{"formula": "Rb2YSbTe4", "sg": "P2/m", "xc": "rSCAN", "remark": "doubtful: it includes the strain energy of another functional's geometry", "formation energy [eV/atom]": -1.11}
{"formula": "Na2LiAsSe4", "sg": "I-4", "xc": "r²SCAN", "remark": "without LO-TO splitting", "highest zone-center phonon [cm-1]": 372}
{"formula": "HfSn4S6Se4", "sg": "P3m1", "xc": "PET-OMat-S+D3(BJ) (machine-learned potential)", "bulk modulus [GPa]": 38}
{"formula": "CsRbSrS2O8", "sg": "R3m", "case": "on the lattice of CsRbSrSe2O8", "xc": "PBEsol", "theoretical band gap [eV]": 5.28}
{"formula": "Rb3K3OS2", "sg": "Fmm2", "xc": "BEEF-vdW", "volume [Å³/atom]": 31.6}
{"formula": "V2Pd", "sg": "Fmmm", "xc": "HSE12s", "lowest optical phonon at the zone centre (negative if imaginary) [cm⁻¹]": 52.71}
{"formula": "palladium diselenide", "sg": "Pbca", "case": "ε_[100] = +1%, uniaxial", "xc": "optB86b-vdW", "theoretical band gap [eV]": 0.00, "expt.": "PdSe2 (orthorhombic, Pbca): band gap = 0.4 eV (polycrystal, thermal gap, p-type)"}
{"formula": "TiNbVBi", "sg": "I4/mmm", "xc": "HSE06", "formation energy [eV/atom]": -0.02}
{"formula": "LaAuAs", "sg": "I4_1md", "xc": "SevenNet-l3i5 (machine-learned potential)", "formation energy [eV/atom]": -1.01}
{"formula": "full-Heusler FeCo2Ga", "case": "ε_[111] = -0.75%, uniaxial", "xc": "CHGNet 0.3.0 (machine-learned potential)", "volume [Å³/atom]": 11.7, "expt.": "unstrained FeCo2Ga (Fm-3m): volume = 11.80 Å³/atom (diffraction)"}
{"formula": "Al2Ge", "sg": "P6_3/mmc", "xc": "r2SCAN+D3(BJ)", "formation energy [eV/atom]": 0.22}
{"formula": "indium monofluoride", "sg": "P4/nmm", "xc": "HSE12s", "theoretical band gap [eV]": 1.56}
{"formula": "ordered InP0.2As0.8", "sg": "I-4m2", "case": "(001)-plane biaxial strain: +2.4%", "xc": "SOGGA11", "volume [Å³/atom]": 28.8}
{"formula": "spinel MgGa2O4", "sg": "Fd-3m", "xc": "MACE-MPA-0+D3(BJ) (machine-learned potential)", "highest zone-centre vibration of the computed cell [cm⁻¹]": 674.8}
{"formula": "KMgCuSe2", "sg": "P2/c", "case": "at 6 GPa", "xc": "r²SCAN", "remark": "doubtful: two programs disagree under PBEsol", "lowest optical phonon at the zone centre (negative if imaginary) [cm⁻¹]": -48.95}
{"formula": "ordered LiHgP0.5Sb0.5", "sg": "R3m", "xc": "LDA", "formation energy [eV/atom]": -0.32}
{"formula": "Y4Se3O4", "sg": "Amm2", "xc": "HSE06", "density [g/cm³]": 5.527, "mean distance to the nearest neighbour [Å]": 2.341, "lattice constant a [Å]": 8.277, "lattice constant b [Å]": 3.836, "lattice constant c [Å]": 12.42, "mean distance from the Y site to its 4 nearest neighbours [Å]": 2.254}
{"formula": "KLaHf2O6", "sg": "P4/mmm", "xc": "r²SCAN", "remark": "doubtful", "electron effective mass [m_e]": 0.62}
{"formula": "ordered Mg0.5Hg0.5S0.75Se0.25", "sg": "R3m", "case": "(11-20)-plane biaxial strain: -1%", "xc": "r²SCAN", "lowest optical phonon at the zone centre (negative if imaginary) [cm⁻¹]": 19.37}
{"formula": "ZnAg2SiTe4", "sg": "I-42m", "xc": "PBEsol0", "theoretical smallest direct gap [eV]": 1.485}
{"formula": "Zr2AuAg", "sg": "Pmm2", "xc": "PBEsol", "lowest optical phonon at the zone centre (negative if imaginary) [cm⁻¹]": 59.51, "electron-phonon coupling constant λ": 0.761, "electrons' mean free path at 300 K [nm]": 2.878}
{"formula": "CdMg2Te3", "sg": "Imm2", "xc": "r²SCAN", "volume [Å³/atom]": 34.3}
{"formula": "ordered Sn0.5Ge0.5", "sg": "P-3m1", "case": "under an applied pressure of 4 GPa", "xc": "r²SCAN", "lowest optical phonon at the zone centre (negative if imaginary) [cm⁻¹]": 30.55}
{"formula": "LaSeO3H", "sg": "P21/m", "case": "on the lattice of LaSeO3F", "xc": "r²SCAN", "lowest optical phonon at the zone centre (negative if imaginary) [cm⁻¹]": 37.82}
{"formula": "Ba2AlNbO6", "sg": "Fm-3m", "xc": "MACE-MPA-0 (machine-learned potential)", "bulk modulus [GPa]": 159}
{"formula": "Rb4AuI3", "sg": "Cmmm", "xc": "TASK", "remark": "doubtful", "hole mass (harmonic mean over directions) [m_e]": 7.320}
{"formula": "Sn7Ge4Si", "sg": "P3m1", "xc": "PBEsol", "elastic Debye temperature [K]": 239.2}
{"formula": "Nb3Ge", "sg": "Pm-3m", "xc": "mBEEF", "theoretical band gap [eV]": 0.00, "expt.": "Nb3Ge (phase not stated): band gap = 0 eV (a metal, no gap)"}
{"formula": "Sb4O2S2TeSe", "sg": "Cm", "xc": "BEEF-vdW", "formation energy [eV/atom]": -0.62}
{"formula": "TaRuNiAl", "sg": "F-43m", "xc": "LDA", "remark": "without LO-TO splitting", "highest zone-center phonon [cm-1]": 301}
{"formula": "Hf4Si2CN", "sg": "P-3m1", "xc": "LDA", "density of states within about 0.2 eV of the Fermi level [states/eV per atom]": 0.348}
{"formula": "Sr2ZnNBi", "sg": "P21/m", "xc": "PET-OMAD-S+D3(BJ) (machine-learned potential)", "shear modulus (Hill average) [GPa]": 28.45, "Young's modulus (Hill average) [GPa]": 71.66, "Poisson's ratio (Hill average)": 0.260, "longitudinal speed of sound in a polycrystal [km/s]": 3.690, "transverse speed of sound in a polycrystal [km/s]": 2.103, "elastic Debye temperature [K]": 241.5}